Computed values

Compound & Space group & Theory & Average volume per atom [A^3/atom] & experimental value \\
\hline
HfO(SeO$_3$) & C2/c & r²SCAN+D4 & 15 & - \\
Zn$_2$SiO$_4$ & Fddd & r²SCAN & 11 & Zn2SiO4 (R-3): volume 12.52 Å³/atom (diffraction) \\